Calculated properties

With r2SCAN+D3(BJ), we obtain for Mg2VI6 (P-31m, #162) a largest spin moment on one atom of 2.781 μB.

Calculations on MnCr2Se4 (P-1, #2) (biaxially strained by -3% in the (001) plane) with LDA yield a largest spin moment on one atom of 4.145 μB.

With optB86b-vdW, we obtain for beta-titanium tribromide (P63/mcm, #193) (pressure: 3 GPa) a largest spin moment on one atom of 0.136 μB.

With PBEsol, we obtain for Li2CrOF5 (Cm) (on the lattice of Li2MoOF5) a largest spin moment on one atom of 0.854 μB.

With PBEsol, we obtain for Lu3MoO6 (R-3, #148) (using the Y3MoO6 cell parameters) a largest spin moment on one atom of 1.680 μB.

Calculations on ZnRhF6 (R-3, #148) (biaxially strained by +1.6% in the (0001) plane) with HISS yield a largest spin moment on one atom of 0.719 μB, an energy relative to the unstrained cell of 0.674 meV/atom and a mean in-plane stress, positive in tension of 0.526 GPa.

Calculations on CaVZnF6 (P312, #149) with r2SCAN+D3(BJ) yield a largest spin moment on one atom of 2.426 μB.

With HSE06+D3(BJ), we obtain for 1T-vanadium disulfide (P-3m1, #164) (+2.4% uniaxial deformation along [11-20], cell otherwise fixed) a largest spin moment on one atom of 1.144 μB, an energy relative to the unstrained cell of 4.996 meV/atom and a uniaxial stress, positive in tension of 3.825 GPa.

With r2SCAN+SOC, we obtain for BaIrPdO6 (P312, #149) (biaxially strained by -2.4% in the (0001) plane) a largest spin moment on one atom of 1.312 μB and a largest orbital moment on one atom, in size of 0.053 μB.

With r2SCAN, we obtain for CrTaF6 (Fm-3m, #225) a largest spin moment on one atom of 3.886 μB.

Calculations on Ni3TeO6-type ScSbMn2O6 with HISS (remark: not the ground state) yield a largest spin moment on one atom of 4.415 μB. Measurements on ScSbMn2O6 (R3) find an ordered moment of 4.62 μB (for Mn, 4 K, neutron powder diffraction).

Calculations on nickel tantalate (C2/m, #12) with vdW-DF yield a largest spin moment on one atom of 1.614 μB. In the lab, NiTa2O6 (tri-rutile, P42/mnm) shows an ordered moment of 1.93 μB (for Ni, 2 K, neutron powder diffraction).

With N12-SX, we obtain for CoC2N2SeS (Cm) (remark: doubtful: the run may have ended in a false, metastable or unconverged electronic or spin state) a largest spin moment on one atom of 0.853 μB.

Calculations on NiCd3O4 (Pmmm) with HSE12s yield a largest spin moment on one atom of 1.813 μB.

Calculations on VSn3 (I4/mmm, #139) with AM05 (remark: doubtful: differences from other cells or methods may come from unequal k-meshes, smearings or other settings) yield a largest spin moment on one atom of 2.481 μB.

Calculations on V3MoSe2Te6 (P3m1, #156) with SCAN yield a largest spin moment on one atom of 1.410 μB.

Calculations on BaMnSO (P21/m, #11) with HSEsol yield a largest spin moment on one atom of 4.328 μB.

Calculations on AgMnO2 (C2/m, #12) (biaxially strained by +2% in the (100) plane) with HISS (remark: not the ground state) yield a largest spin moment on one atom of 3.553 μB, an energy relative to the unstrained cell of 7.954 meV/atom and a mean in-plane stress, positive in tension of 5.189 GPa.

Calculations on hexagonal InFeO3 with HSE12s (remark: not the ground state) yield a largest spin moment on one atom of 4.224 μB.

With vdW-DF2, we obtain for Mg4MnSe2Te3 (Imm2, #44) (using the Cd4MnSe2Te3 cell parameters) a largest spin moment on one atom of 4.249 μB.

Calculations on PrHI2 (P63/mmc, #194) with rVV10 yield a largest spin moment on one atom of 1.912 μB.

Calculations on SrMn2As2 (P-3m1) with HSE06 (remark: not the ground state; doubtful: it relaxed to a cell whose proportions differ from the given one's by over 8%) yield a largest spin moment on one atom of 4.605 μB. As measured, SrMn2As2 (trigonal CaAl2Si2-type, P-3m1) has an ordered moment of 3.6 μB (for Mn, neutron diffraction).

Calculations on CdI2-type VI2 (P-3m1) (-1.5% uniaxial strain along [1-100]) with GAM yield a largest spin moment on one atom of 2.800 μB.

Calculations on KFeO3 (R3) with PBEsol+SOC yield a largest spin moment on one atom of 2.100 μB and a largest orbital moment on one atom, in size of 0.002 μB.